GW (G₀W₀@PBE) run on YNbO4 (space group Cmmm), at 4.5 GPa finished: theoretical smallest direct gap = 3.820 eV [lab value: YNbO4 (monoclinic fergusonite, C2/c) at ambient pressure: band gap = 4.55 eV (powder, UV-vis diffuse reflectance)]
PBE run on Pb2SbNbO6 (space group Amm2), biaxial ε_∥ = -1%, (010) plane finished: theoretical smallest direct gap = 1.589 eV
WC run on VReSe4, sheet, on the lattice of VReS4 finished: theoretical smallest direct gap = 1.288 eV
HSE06@PBE run on Sn2HfSiO8 (space group R3m), at the lattice parameters of Sn2GeSiO8 finished: theoretical smallest direct gap = 5.014 eV
r2SCAN run on hexagonal lanthanum(III) bromide (remark: doubtful) finished: theoretical smallest direct gap = 3.625 eV [lab value: band gap = 5.9 eV]
mBJ run on MgCdGe2O4 (space group Pm) finished: theoretical smallest direct gap = 2.995 eV
LAK run on YGaAl2N4 (space group P-42m), +1% uniaxial strain parallel to [001] finished: theoretical smallest direct gap = 3.423 eV
HSE06 run on SrCaSn2O6 (space group Fm-3m) finished: theoretical smallest direct gap = 3.345 eV
revPBE run on GeSi2 (space group P-3m1) finished: theoretical smallest direct gap = 0.859 eV
r2SCAN+D3(BJ) run on PNbS4 (space group Cm) finished: theoretical smallest direct gap = 0.854 eV
PBE run on Al3PAs2 (space group Imm2), at 3 GPa finished: theoretical smallest direct gap = 1.548 eV
LDA (VWN) run on zirconium(IV) sulfide (ZrS2) (space group I4_1/amd) (remark: doubtful: the gap is so narrow that the bands may be crossed or inverted) finished: theoretical smallest direct gap = 0.399 eV
PBEsol run on Na4MoWO8 (space group F-43m), +2.4% uniaxial strain parallel to [110] finished: theoretical smallest direct gap = 4.533 eV
PBEsol run on WTeO6 (space group R-3) finished: theoretical smallest direct gap = 2.443 eV
HSE06@PBE run on Mg3ZnO4 (space group P-43m), biaxial ε_∥ = -1.5%, (001) plane finished: theoretical smallest direct gap = 4.320 eV
PBE0@PBE run on Na6Cl5Br (space group Cmmm) finished: theoretical smallest direct gap = 6.810 eV
PBE+D3(BJ) run on GaB5N4P2 (space group Amm2) finished: theoretical smallest direct gap = 0.987 eV
HSE06@PBE run on gamma-indium(III) sulfide, biaxially strained by +2% in the (0001) plane, cell otherwise fixed finished: theoretical smallest direct gap = 1.817 eV [lab value: unstrained In2S3 (β, I41/amd): smallest direct gap = 2.03 eV (300 K, optical)]
HSE06@PBE run on SnGeO2 (space group P4/nmm), biaxially strained by +1.5% in the (001) plane, cell otherwise fixed finished: theoretical smallest direct gap = 2.604 eV
PBE0@PBE run on GaAlN2 (space group I4_1/amd) finished: theoretical smallest direct gap = 4.179 eV
HSE06@PBE run on InAlN2 (space group P3m1), at 20 GPa finished: theoretical smallest direct gap = 2.381 eV [lab value: Al0.5In0.5N (alloy, wurtzite, P63mc): optical gap = 2.56 eV (film, sputtered on sapphire, degenerate n-type 10^20-10^21 cm-3, Burstein-Moss shifted)]
AM05 run on Pb3ZrTi2O9 (space group Cmmm) finished: theoretical smallest direct gap = 2.088 eV
PBE+U run on InSbNi2O6 (space group R3) finished: theoretical smallest direct gap = 1.300 eV
GFN1-xTB (tight binding) run on SiGe (space group P3m1), at 3 GPa finished: theoretical smallest direct gap = 0.714 eV
WC run on CsNaS (space group P4/nmm) finished: theoretical smallest direct gap = 2.388 eV
PBEsol0 run on MoSeTe (space group P6_3mc), biaxial ε_∥ = +0.8%, (0001) plane finished: theoretical smallest direct gap = 2.456 eV
HSEsol run on IGZO (InGaZnO4) (space group R3m), biaxial ε_∥ = +0.8%, (0001) plane finished: theoretical smallest direct gap = 2.675 eV [lab value: unstrained InGaZnO4 (R-3m): band gap = 3.5 eV (single crystal)]
B3LYP run on KCdCO3F (space group P-6m2) finished: theoretical smallest direct gap = 3.830 eV [lab value: optical gap = 5.46 eV (powder, UV-vis diffuse reflectance)]
HSE06 run on titanium oxydibromide (TiOBr2) (space group P4/mmm) finished: theoretical smallest direct gap = 1.649 eV
r2SCAN run on PbLaScO4 (space group I4mm), -1.5% uniaxial strain along [001] finished: theoretical smallest direct gap = 2.539 eV
PBE run on MoWSSe3 (space group P3m1) finished: theoretical smallest direct gap = 1.472 eV
r2SCAN run on zinc sulphide (ZnS) (space group P6_3mc) finished: theoretical smallest direct gap = 2.727 eV [lab value: ZnS (F-43m): band gap = 3.7 eV (295 K, optical transmission)]